Computed values

With HSE06 hybrid DFT, we obtain for CsHgTlCl6 (space group P312, #149) a calculated smallest direct gap of 3.428 eV, an elastic constant C11 of 25.36 GPa, an elastic constant C12 of 18.88 GPa, an elastic constant C13 of 9.39 GPa, an elastic constant C33 of 14.18 GPa and an elastic constant C44 of 4.74 GPa.
Calculations on alpha-Zn3P2 ((001) biaxial strain, ε = -3%) with HSE06 hybrid DFT yield a calculated smallest direct gap of 1.013 eV, an energy relative to the unstrained cell of 14.03 meV/atom and a mean in-plane stress, positive in tension of -3.790 GPa. In the lab, unstrained Zn3P2 (P42/nmc) shows a band gap of 1.5 eV.
Calculations on In3Al4P4As3 (space group R3m, #160) (under an applied pressure of 1.5 GPa) with GGA-PBEsol yield a calculated smallest direct gap of 0.777 eV.
Calculations on C8H18N4O6 (space group P21/c) (at 0.5 GPa) with DD-PBE0 yield a calculated smallest direct gap of 7.380 eV.
Calculations on HfSi6CGe6 (space group Cm, #8) with HSE06 hybrid DFT (remark: doubtful) yield a calculated smallest direct gap of 0.400 eV.
Calculations on Lu2Al3P3S3 (space group Pmm2, #25) with LAK yield a calculated smallest direct gap of 2.355 eV.
With WC, we obtain for Cu4CdSi2S7 (space group C2, #5) a calculated smallest direct gap of 1.353 eV.
With DD-r²SCANH, we obtain for NO2 (space group P21/c) a calculated smallest direct gap of 6.436 eV.
Calculations on Si2H8N2 (space group P21/c, #14) (under an applied pressure of 2 GPa) with DD-r²SCANH yield a calculated smallest direct gap of 5.454 eV.
With TM, we obtain for Ag2Se (space group Pn-3m, #224) a calculated smallest direct gap of 1.547 eV. In experiments on Ag2Se (P212121), the band gap is 0.15 eV.
Calculations on Bi2Se3 (space group P21/m) with HSE06 hybrid DFT yield a calculated smallest direct gap of 1.556 eV and a median energy of the optical transitions of 3.341 eV. Experiment gives Bi2Se3 (rhombohedral tetradymite, R-3m) a band gap of 0.22 eV (10 K, luminescence).
With r2SCAN meta-GGA, we obtain for Ba2SH2 (space group I4/mmm, #139) a calculated smallest direct gap of 2.809 eV.
With PBE0, we obtain for α-WSnO4 ([010]–[001] shear strain: +2.4%) (remark: doubtful: the differences between the cells may be largely numerical noise or rounding) a calculated smallest direct gap of 2.921 eV. When unstrained WSnO4 (β, cubic, P213) is measured, the band gap is 2.6 eV.
Calculations on Cd2HgZnTe4 (space group Cm, #8) ([001]–[010] shear strain: +3%) with GGA-PBEsol yield a calculated smallest direct gap of 0.252 eV.
Calculations on Cu2InAlS2Se2 (space group P1) (at 6 GPa) with HSE06 hybrid DFT yield a calculated smallest direct gap of 2.079 eV and a hole mass (harmonic mean over directions) of 0.471 m_e.
With GGA-PBEsol, we obtain for Co4P4Se3S (space group R3, #146) (in the unit cell of Rh4P4Se3S) a calculated smallest direct gap of 0.942 eV.
With HSE06 hybrid DFT, we obtain for Ta2SnO6 (space group C2/c) a calculated smallest direct gap of 3.017 eV.
With r²SCAN0, we obtain for Hg3ZnS2Se2 (space group P3m1, #156) a calculated smallest direct gap of 1.254 eV.
Calculations on Ca2PtO4 (space group Cmmm) (at 3 GPa) with DD-PBE0 yield a calculated smallest direct gap of 4.070 eV.
With HSE06 hybrid DFT, we obtain for Ca3GeO5 (space group P-43m, #215) a calculated smallest direct gap of 4.154 eV and a hole mass (harmonic mean over directions) of 2.090 m_e.
Calculations on BaAlCuS3 (space group Cmcm, #63) with HSE06 hybrid DFT yield a calculated smallest direct gap of 1.737 eV and a median energy of the optical transitions of 6.880 eV.
Calculations on M'-YTaO4 with DD-r²SCANH yield a calculated smallest direct gap of 7.070 eV. Experimentally, YTaO4 (C2/c) has an optical gap of 5.0 eV (single crystal, absorption edge from Tauc plots of polarized transmittance).
Calculations on SbAs3Te6 (space group P21/m, #11) ((001) biaxial strain, ε = +2.4%) with HSE06 hybrid DFT yield a calculated smallest direct gap of 0.778 eV, an energy relative to the unstrained cell of 4.451 meV/atom and a mean in-plane stress, positive in tension of 0.911 GPa.
With r2SCAN meta-GGA, we obtain for Zn5SeTe4 (space group I-4, #82) a calculated smallest direct gap of 1.754 eV.